Calculated properties

GeNaSb [P6₃mc]; hybrid DFT (HSE06); theoretical E_g (direct): 0.871 eV
Pb2CdSnTe4 [R3m], at 0.5 GPa; DFT (LDA); theoretical E_g (direct): 0.591 eV
C₄H₁₀N₂O₄ [P2₁2₁2₁], at p = 8 GPa; DFT (LDA); theoretical E_g (direct): 4.809 eV; vs experiment: C4H10N2O4 (P212121) at ambient pressure: optical gap = 5.1 eV (single crystal, UV-vis absorbance and diffuse reflectance edge)
Ba2SnO2S2 [P21/m]; HSEsol; theoretical E_g (direct): 3.405 eV; median photon energy hν for optical transitions: 7.733 eV
MnSe (manganese selenide) [P3̄m1], +2% isotropic strain within the (0001) plane; hybrid DFT (HSE06); theoretical E_g (direct): 2.726 eV; largest on-site spin moment: 4.444 μ_B; median photon energy hν for optical transitions: 6.286 eV; vs experiment: MnSe (F-43m): band gap = 3.4 eV (film)
Ga₂MgTe₄ [I422]; HSE12s; theoretical E_g (direct): 0.196 eV
Ga₂HfMgO₆ [R3], under uniaxial strain of +1.5% in the [0001] direction; GLLB-SC; theoretical E_g (direct): 6.094 eV
HfS (hafnium monosulfide) [I4₁md]; hybrid DFT (HSE06) (remark: doubtful); theoretical E_g (direct): 0.460 eV
Al₆C₃N₂ [R3̄m], uniaxially strained by +1% along [11̄00], zero transverse strain; hybrid DFT (HSE06); theoretical E_g (direct): 1.231 eV
LaSeF (lanthanum fluoride selenide) [P6₃/mmc], -1% isotropic strain within the (0001) plane; HSE06@PBE; theoretical E_g (direct): 2.819 eV; vs experiment: unstrained LaSeF (P63/mmc): band gap = 2.81 eV (powder, diffuse reflectance)
C₃H₅N₃O₈ [Cmc2₁], -1.5% isotropic strain within the (001) plane; HSE06+D3(BJ); theoretical E_g (direct): 5.612 eV
C₈H₈N₂O₂ [C2/c]; r²SCAN+D3(BJ); theoretical E_g (direct): 2.821 eV
Al₄BiP₃ [I4̄2m]; hybrid DFT (HSE06); theoretical E_g (direct): 1.643 eV
Li₂NaS₂Se₂Ta [Fmm2]; evGW@r²SCAN; theoretical E_g (direct): 4.957 eV
CdAs₂ (cadmium diarsenide) [I4₁22], (100) plane strained biaxially by +1.6%, remaining dimensions unchanged; DFT-PBEsol; theoretical E_g (direct): 0.776 eV
Cd2SnZnO4 [Imm2]; HSEsol; theoretical E_g (direct): 1.811 eV
SnF₂ (stannous fluoride) [P4/nmm], using the PbF₂ cell parameters; hybrid DFT (HSE06); theoretical E_g (direct): 4.320 eV
As₄Ir₄S₃Te [R3]; hybrid DFT (HSE06); theoretical E_g (direct): 2.396 eV; median photon energy hν for optical transitions: 5.207 eV
C7H5Br2NO2 [P-1]; r²SCAN+rVV10; theoretical E_g (direct): 3.051 eV
O₈P₂Zn₃ [P1̄], under uniaxial strain of -2.25% in the [010] direction; r²SCAN+D4; theoretical E_g (direct): 4.321 eV
Ba₂S₂Te₂Zr [I4/mmm], under uniaxial strain of -1.5% in the [001] direction; PBE0-1/3; theoretical E_g (direct): 1.681 eV
BaBr₆LaNa [P3], -0.5% isotropic strain within the (0001) plane; r²SCAN+D4; theoretical E_g (direct): 3.648 eV
Ca₂CdPSb [Cmc2₁], uniaxially strained by +1% along [100], zero transverse strain; GLLB-SC; theoretical E_g (direct): 1.538 eV
K₄NiPdTe₄ [C2/m]; mBJ; theoretical E_g (direct): 0.965 eV